r2SCAN+rVV10 run on RbTl₅Cl₆ (C2/m) finished: mean atomic volume = 32.6 Å³ per atom
DFT-r2SCAN run on TlPaTiO₅ (C2/c) finished: mean atomic volume = 17.3 Å³ per atom
DFT-r2SCAN run on Mg3Ga5 (Cmcm) finished: mean atomic volume = 19.0 Å³ per atom
DFT-r2SCAN run on Pd₂AuIn (Pmma) finished: mean atomic volume = 16.7 Å³ per atom
r2SCAN+U run on Ca₃Cu₃(AsO₄)₄ (C2) finished: mean atomic volume = 13.5 Å³ per atom; vs experiment: Ca3Cu3(AsO4)4 (P21/c): volume 12.87 Å³/atom (diffraction)
DFT-r2SCAN run on Hf₆GeBi₂ (P-62m) finished: mean atomic volume = 21.8 Å³ per atom
r2SCAN+U run on Co₂Ta₂O₇ (C2/m) finished: mean atomic volume = 13.4 Å³ per atom
r2SCAN+U run on Li₂Tl₂NiF₆ (R-3m) finished: mean atomic volume = 14.3 Å³ per atom